Calculated properties

PET-OMat-S (machine-learned potential) run on orthorhombic ordered HgSe0.2Te0.8 (Imm2) finished: ΔHf = -0.16 eV atom⁻¹
vdW-DF2 run on rhombohedral Ni2PdGe4 (R-3m) (remark: doubtful: it includes the strain energy of another functional's geometry) finished: ΔHf = 0.09 eV atom⁻¹
PET-MAD-S 1.6 (machine-learned potential) run on monoclinic PtRuTi4Si4 (C2/m) finished: ΔHf = -0.85 eV atom⁻¹
optB88-vdW run on RhCuAl2 (Fm-3m) finished: ΔHf = -0.59 eV atom⁻¹
PBEsol+D3(BJ) run on monoclinic AlInS3 (C2/m) (remark: doubtful: it includes the strain energy of another functional's geometry) finished: ΔHf = -0.82 eV atom⁻¹
DFT-PBEsol run on hexagonal Zr6Sr5BaO18 (P-6m2) finished: ΔHf = -3.27 eV atom⁻¹
DFT-r2SCAN run on orthorhombic ordered BaSn0.5Ge0.5 (Amm2) finished: ΔHf = -0.77 eV atom⁻¹
DFT-r2SCAN run on rhombohedral CdPb3Se3Te (R3m) finished: ΔHf = -0.61 eV atom⁻¹
DFT-PBEsol run on Ta4Nb2MoW5 (I4mm) finished: ΔHf = -0.10 eV atom⁻¹
PET-OMat-S (machine-learned potential) run on tetragonal Ga4NAs2Sb (I-42m) finished: ΔHf = -0.20 eV atom⁻¹
DFT-HSE06 run on orthorhombic InZrSb2 (Amm2) (remark: doubtful: it includes the strain energy of another functional's geometry) finished: ΔHf = -0.43 eV atom⁻¹
SOGGA run on tetragonal Pd4VW (P4/mmm) finished: ΔHf = -0.18 eV atom⁻¹
SG4 run on tetragonal silver aluminum ditelluride (P-4m2) finished: ΔHf = -0.21 eV atom⁻¹
DFT-PBEsol run on tetragonal CoHf5 (P4/mmm) finished: ΔHf = -0.10 eV atom⁻¹
DFT-HSE06 run on orthorhombic silver(I) phosphide (Pmmn) finished: ΔHf = 0.17 eV atom⁻¹
RPA@r2SCAN run on GaVO4 (F-43m) finished: ΔHf = -2.13 eV atom⁻¹
MS0 run on tetragonal ordered Cd0.5Hg0.5Sn0.5Si0.5Bi2 (I-4) (remark: doubtful: it includes the strain energy of another functional's geometry) finished: ΔHf = 0.17 eV atom⁻¹
MS-B86bl run on V2MoIr (P4/mmm) (remark: doubtful: it includes the strain energy of another functional's geometry) finished: ΔHf = -0.37 eV atom⁻¹
RPA@r2SCAN run on rhombohedral TaCaN2 (R-3m) finished: ΔHf = -1.28 eV atom⁻¹ [measured: formation enthalpy = -643.7 kJ/mol (powder, high-temperature oxide melt drop solution calorimetry)]
DFT (LDA) run on TlMgBiBr6 (P312) finished: ΔHf = -1.26 eV atom⁻¹
DFT-PBEsol run on B12SiC (R3m) finished: ΔHf = 0.01 eV atom⁻¹
MS-B86bl run on HfCuGeSi (P4/nmm) finished: ΔHf = -0.45 eV atom⁻¹
rVV10 run on rhombohedral SnCuGe2O6 (R3) finished: ΔHf = -1.39 eV atom⁻¹
MACE-MPA-0 (machine-learned potential) run on orthorhombic Ir3V (Pmmn) finished: ΔHf = -0.43 eV atom⁻¹
DFT-PBEsol run on Pb4Se3Te (Cmmm) finished: ΔHf = -0.49 eV atom⁻¹
vdW-DF3-opt1 run on tetragonal Ga5HfTi2 (I4mm) (remark: doubtful: it includes the strain energy of another functional's geometry) finished: ΔHf = -0.37 eV atom⁻¹
vdW-DF2 run on monoclinic RbPCl6 (C2/m) (remark: doubtful: it relaxed to a cell whose proportions differ from the given one's by over 8%) finished: ΔHf = -1.02 eV atom⁻¹
HSE06+D3(BJ) run on rhombohedral SnZnS3 (R-3) finished: ΔHf = -0.69 eV atom⁻¹
DFT-PBEsol run on trigonal RhBa2 (P-3m1) finished: ΔHf = -0.12 eV atom⁻¹
r2SCAN+D3(BJ) run on rhombohedral Al2MgSe4 (R-3m) finished: ΔHf = -1.13 eV atom⁻¹
RPA@r2SCAN run on K2NiF4-type calcium orthosilicate (I4/mmm) finished: ΔHf = -3.21 eV atom⁻¹ [measured: Ca2SiO4 (β, P21/c): formation enthalpy = -2308.5 kJ/mol, or -3.418 eV/atom (298 K)]
RPA@r2SCAN run on ε-iron monosilicide finished: ΔHf = -0.36 eV atom⁻¹ [measured: formation enthalpy = -19.2 kcal/mol (FeSi type)]